{"compound": "double perovskite NbInBa₂O₆", "method": "r2SCAN", "volume per atom [A^3/atom]": 14.3}
{"compound": "BaNdO₄B", "space_group": "P6̄2m", "method": "r2SCAN", "volume per atom [A^3/atom]": 15.3}
{"compound": "Hf₂NS", "space_group": "P6₃/mmc", "method": "PBEsol", "volume per atom [A^3/atom]": 14.0}
{"compound": "In₃CuTl₂Se₆", "space_group": "R3m", "method": "r²SCANh", "volume per atom [A^3/atom]": 25.6}
{"compound": "LiNiH3", "space_group": "Cmcm", "method": "r2SCAN", "volume per atom [A^3/atom]": 6.7}
{"compound": "MgP2O6", "space_group": "P43212", "method": "r²SCAN+rVV10", "volume per atom [A^3/atom]": 12.9}
{"compound": "Ti₂BaO₅", "space_group": "Pnma", "experiment": "Ti2BaO5 (C2): volume = 12.70 Å³/atom (293 K, diffraction)", "method": "r²SCAN+rVV10", "volume per atom [A^3/atom]": 13.6}
{"compound": "titanite-type TaAlCaO₅", "experiment": "TaAlCaO5 (P21/c): volume = 12.47 Å³/atom (170 K, diffraction)", "method": "r2SCAN", "volume per atom [A^3/atom]": 12.6}
{"compound": "Zn₄SI₆", "space_group": "R3", "method": "r²SCAN+rVV10", "volume per atom [A^3/atom]": 31.8}
{"compound": "BiPoI", "space_group": "P3̄m1", "method": "rev-vdW-DF2", "volume per atom [A^3/atom]": 39.7}
{"compound": "Si₂O₃", "space_group": "R3̄c", "method": "HSE06", "volume per atom [A^3/atom]": 15.6}
{"compound": "Be₄PN₂", "space_group": "Fd3̄m", "method": "r2SCAN", "volume per atom [A^3/atom]": 8.8}